DFT results

r²SCAN+rVV10 predicts that ZnAl2GeSb4 in P2221 has a volume of 28.6 Å³ per atom.
r²SCAN predicts that TiVO3 in R-3 has a bulk modulus of 205 GPa.
r²SCAN predicts that Fe3Al2B2 in P2/m has a net magnetic moment of 0.00 μB per atom.
r²SCAN gives Cs5ScWO4(BO3)2 in P21 a shear modulus of 6 GPa and a Young's modulus of 16 GPa.
r²SCAN gives V3O4 in I4132 a density of 4.99 g/cm³, an energy above competing phases of 48 meV/atom and a cohesive energy of 6.13 eV/atom.
r²SCAN+rVV10 predicts that AlSn2Ge2 in I-4 has a shear modulus of 15 GPa and a Young's modulus of 42 GPa.
HSE06 with spin-orbit coupling where it matters, averaged at 300 K, over all directions gives TlFeOF2 in P4/mmm (carriers: holes) (remark: without spin-orbit coupling) a mean hole mass in HSE06 of 1.18 mₑ.
r²SCAN+rVV10 predicts that La3RuON4 in I4/mcm has a largest atomic moment of 0.48 μB, a magnetisation of 0.11 T, a size of the spin polarisation at Fermi level of 64 % and a lead of parallel spins over the best other order of 9 meV per magnetic atom.
HSE06 predicts that TmWB4 in Pbam has a density of 10.65 g/cm³ and an energy above competing phases of -59 meV/atom.
r²SCAN+rVV10 gives Mg3VS4 in Pm-3m (remark: without LO-TO splitting) a highest zone-center phonon frequency of 317 cm⁻¹.
GGA-PBEsol predicts that Ti2MoGeC in Cmcm has a bulk modulus of 194 GPa.
Boltzmann equation in r²SCAN+U gives MgVO3 in P-1 (temperature: 600) (remark: without scattering by spins) a mean lattice thermal conductivity in r2SCAN+U at 600 K of 5.60 W/(m K), a lattice thermal conductivity in its worst direction at 600 K by the Boltzmann equation in r2SCAN+U of 5.20 W/(m K) and a ratio of the best direction's lattice thermal conductivity to the worst's at 600 K by the Boltzmann equation in r2SCAN+U of 1.20.
the Bethe-Salpeter equation for an X-ray absorption spectrum (on r²SCAN's bands) predicts that (CF4)(NOF3) in R3m has a cross-section at the first peak of the N K edge by the Bethe-Salpeter equation of 17.78 Mb.
isotropic Eliashberg theory in r²SCAN predicts that NiRuBe2 in Fm-3m (spin-orbit: if heavy) has a superconducting temperature by isotropic Eliashberg theory in r2SCAN, with any correction for spin-orbit coupling of 1.3 K.
r²SCAN+rVV10 gives Cu2Al2Te3Se in C2 a lattice thermal conductivity in its best direction at 300 K by the Boltzmann equation in r2SCAN of 8.72 W/(m K).
r²SCAN+U gives LiMg2O2F in P-3m1 a formation energy of -2.85 eV per atom.
HSE06 gives Be4Si2PN7 in C2 a calculated least direct gap of 5.00 eV.
a learned potential, on a structure that the potential relaxed and DFT didn't predicts that aluminum orthoarsenate (AlAsO4) in P2/c has a volume by a learned potential, on a structure that it relaxed and DFT didn't of 8.67 Å³ per atom, a formation energy by a learned potential, on a structure that it relaxed and DFT didn't of -2.311 eV per atom and an energy above rivals by a learned potential, on a structure that it relaxed and DFT didn't of 28 meV per atom. When AlAsO4 (P3121) is measured, the volume is 13.61 Å³/atom (173 K, diffraction) and the formation enthalpy is -1431.1 kJ/mol (298.15 K).
r²SCAN gives SnGe2O6 in P42/mnm a bulk modulus of 234 GPa.
HSE06 predicts that HgIn2S2 in P-3m1 has a calculated band gap of 0.96 eV.
HSE06 gives ordered K0.5Na0.5Sn0.5Si1.5As3 in P-1 a calculated least direct gap of 1.61 eV.
perturbation theory (r²SCAN) gives ZnSb2 in P21/c (temperature: 600, bands: hse06, carriers: electrons, doping: 19) an electronic permittivity, as AMSET was given it of 13.9.
HSE06 gives Ba3Tm4O9 in R32 (remark: 4f levels left out) a calculated band gap of 4.86 eV.
Boltzmann equation in r²SCAN, with Y's mass set to 138.9 gives LaY3O6 in Ia-3 (temperature: 300, mass of: Y, mass: 138.9) a share of the lattice thermal conductivity that is tunnelling between modes at 300 K by the Boltzmann equation in r2SCAN, with one element's mass changed of 9.00 %, a share of the heat-carrying phonons' scattering that is by four-phonon collisions at 300 K by the Boltzmann equation in r2SCAN, with one element's mass changed of 3.0 %, a free path beyond which half of the heat is carried at 300 K by the Boltzmann equation in r2SCAN, with one element's mass changed of 99.1 nm, a lattice thermal conductivity along a at 300 K by the Boltzmann equation in r2SCAN, with one element's mass changed of 7.59 W/(m K), a lattice thermal conductivity along b at 300 K by the Boltzmann equation in r2SCAN, with one element's mass changed of 7.59 W/(m K) and a lattice thermal conductivity along c at 300 K by the Boltzmann equation in r2SCAN, with one element's mass changed of 7.59 W/(m K).
r²SCAN gives the (0001) facet of KAu5Ga8 in P-3m1 a surface energy of 0.44 J/m².
r²SCAN predicts that RbNiN2 in P4/mmm has a net magnetic moment of 0.00 μB per atom.
r²SCAN predicts that ordered Ga0.5Al0.5N in P3m1 (temperature: 300) has a lattice thermal conductivity along c at 300 K by the Boltzmann equation in r2SCAN of 134.40 W/(m K).
r²SCAN predicts that LiBeAs in P4/nmm has a density of 3.49 g/cm³, an energy above competing phases of -113 meV/atom and a cohesive energy of 3.33 eV/atom. When it is measured, the density is 3.41 g/cm³ (ZrSiS type, single crystal).
GGA-PBEsol gives the (103) facet of BaPtSi2P in I4mm a surface energy of 0.89 J/m².
r²SCAN predicts that the (210) facet of lanthanum orthoantimonate (LaSbO4) in P21/c has a surface energy of 1.18 J/m².
r²SCAN, static, by perturbation theory predicts that (PH4)Br·3HF in R3 has a powder-averaged static d of 2.77 pm/V and a largest static d for like polarisations of 4.08 pm/V.
r²SCAN predicts that CaGeSeO6 in P-6c2 has a net magnetic moment of 0.00 μB per atom.